Simulation summary

Task: estimate the r²SCAN+rVV10 result for I(S) (site 2 of 2) in ZrPt2S2Te4 (#156) (1 of 8 replaced).
Answer: D(E) averaged from about 0.4 eV below to about 0.4 eV above EF 0.368 states/eV per atom

Q: What does PBEsol give for ScHfAs (P4/nmm)?
A: The D(E) averaged from about 0.4 eV below to about 0.4 eV above EF is 0.761 states/eV per atom.

Q: What does SG4 give for CaHgGe (P4/nmm)?
A: The D(E) averaged from about 0.4 eV below to about 0.4 eV above EF is 0.322 states/eV per atom.

Q: What does PBEsol give for RhIn2 (#123)?
A: The D(E) averaged from about 0.4 eV below to about 0.4 eV above EF is 0.489 states/eV per atom.

Q: What does HSEsol give for HfNb5Mn4Ru2 (I4mm) (far pair)?
A: The D(E) averaged from about 0.4 eV below to about 0.4 eV above EF is 0.279 states/eV per atom.

Task: estimate the optB86b-vdW result for Zr substituting for Hf in Hf2WCr3 (R-3m) (25% Zr).
Answer: D(E) averaged from about 0.4 eV below to about 0.4 eV above EF 0.716 states/eV per atom

Task: estimate the r2SCAN result for Nb(Ti) (3-fold site) in epsilon-TiO (1 of 18 replaced) (remark: doubtful: the average over energy may be far from the value at the Fermi level itself, and can even change the other way).
Answer: D(E) averaged from about 0.4 eV below to about 0.4 eV above EF 0.357 states/eV per atom

Q: What does BEEF-vdW give for Nb(Au) (next to 10 Au and 2 Sn) in Au5Sn (#155) (1 of 20 replaced)?
A: The D(E) averaged from about 0.4 eV below to about 0.4 eV above EF is 0.382 states/eV per atom.

Task: estimate the PBEsol result for La substituting for Sr in Sr2Ag4GaSn3 (C222) (1 in 6).
Answer: D(E) averaged from about 0.4 eV below to about 0.4 eV above EF 0.442 states/eV per atom

Q: What does AM05 give for In substituting for Mg in MgYAu2 (P63/mmc) (1 in 8)?
A: The D(E) averaged from about 0.4 eV below to about 0.4 eV above EF is 0.534 states/eV per atom.

Q: What does SG4 give for Ta5Nb6Pd (#71)?
A: The D(E) averaged from about 0.4 eV below to about 0.4 eV above EF is 1.039 states/eV per atom.

Q: What does HSE06 give for La5CoSn (P4/mmm)?
A: The D(E) averaged from about 0.4 eV below to about 0.4 eV above EF is 0.891 states/eV per atom.

Q: What does r2SCAN give for Cd(Zn) in Mg2ScZn (#99) (1 of 8 replaced)?
A: The D(E) averaged from about 0.4 eV below to about 0.4 eV above EF is 0.634 states/eV per atom.

Q: What does rSCAN give for Ti(W) (14-fold site) in beta-W (x_Ti = 6.25%)?
A: The D(E) averaged from about 0.4 eV below to about 0.4 eV above EF is 0.497 states/eV per atom.

Q: What does PBEsol give for Cu(Al) in Fe3Ni4Al (#12) (1 of 4 replaced)?
A: The D(E) averaged from about 0.4 eV below to about 0.4 eV above EF is 0.827 states/eV per atom, the spin polarization around the Fermi energy is -44.38 %, the total magnetic moment per cell is 37.11 μ_B and the largest atomic spin magnetic moment is 2.524 μ_B.

Measurements on NpAs (Fm-3m) find an ordered moment of 2.5 μB (for Np).
Q: What does HSE06 give for CsCl-type NpAs (#221)?
A: The D(E) averaged from about 0.4 eV below to about 0.4 eV above EF is 0.595 states/eV per atom, the spin polarization around the Fermi energy is 83.47 % and the largest atomic spin magnetic moment is 3.678 μ_B.